Calculated properties

compound  space group  case  functional  remark  computed band gap [eV]  measured
IrCdNaH$_6$  F-43m, no. 216  -  LDA  -  3.2  -
Cu$_2$BaGeS$_3$Se  P1, no. 1  (100) plane strained biaxially by +2%, remaining dimensions unchanged  HSE06  -  2.0  -
ZnCa  Pm-3m, no. 221  -  HSE12s  -  0.0  -
VTaCaO$_6$  Cm, no. 8  -  B3PW91  -  4.2  -
YKFr$_2$Cl$_6$  Fm-3m, no. 225  -  MS1  -  5.8  -
MgZnS2  P3m1  -  DD-RSH-CAM  -  4.4  -
Au$_5$V  P2/m, no. 10  -0.75% biaxial strain parallel to (001)  HSEsol  -  0.0  -
Cu$_3$CdRh$_2$  Cmmm, no. 65  -  LDA  -  0.0  -
W$_3$Ta$_2$Nb  Cmm2, no. 35  -  HSE06  -  0.0  -
Ag2Al2STeSe2  C2  -  B1WC  -  2.2  -
CsCl-type ruthenium monosilicide  -  -  HSE06  -  0.0  RuSi (P213): band gap 0.31 eV (activated resistivity)
Sn$_2$Cu$_2$InAg$_3$  Amm2, no. 38  -  HSE06  doubtful: it relaxed to a cell whose proportions differ from the given one's by over 8%  0.0  -